First-principles data

AlAsS4 (I-4); GGA-PBEsol (remark: doubtful); directional harmonic mean hole mass ⟨1/m_h*⟩⁻¹ 1.185 m_0
PtSnO4 (Cmmm); AM05; cell volume per atom 11.7 Å^3/atom
Zn2Ni3Mn (P-3m1), (10-10) slab, 10.4 Å thick; GGA-PBEsol; magnetic moment per atom 0.75 μB/atom
barium orthovanadate (R-3m); GGA-PBEsol; cell volume per atom 15.6 Å^3/atom; vs experiment: volume = 15.88 Å³/atom (diffraction)
CoSc7Br12 (R-3), Hf on the Sc site (Hf_Sc) (next to 5 Br and 1 Co), dopant: Hf, 14.3%; PBEsol+U; M_tot per cell 1.001 μB; max. atomic spin moment m_s 0.728 μB
GaNi2Zr, (110)-cut slab, thickness of about 8 Å, with substitution of the outermost Ga by Ge; MVS; mean density of states in a window of roughly ±0.2 eV centred on E_F 0.675 states/eV per atom
chalcopyrite AgAlSe2 (I-42d); HISS; calculated widest band gap in the vicinity of the Fermi level 2.864 eV; calculated occupied-unoccupied gap 2.864 eV; vs experiment: band gap = 2.55 eV
Li6AsSb (P-6m2); r²SCAN; E_f -0.79 eV per atom
AlZn2SrSi (C2); vdW-DF2; mean density of states in a window of roughly ±0.4 eV centred on E_F 0.237 states/eV per atom
double perovskite NiMnSc2O6, (010) slab, 5.3 Å thick; PBEsol+U (remark: not the ground state); magnetic moment per atom 0.50 μB/atom
NiRu3W2 (P1); r²SCAN; mean density of states in a window of roughly ±0.4 eV centred on E_F 1.017 states/eV per atom
Hf5S5Se3Te2 (Cm), neutral Se-on-Te antisite (site 1 of 2), 30-atom cell, from the pure elements; r²SCAN+D3(BJ); defect formation enthalpy ΔH_f -0.91 eV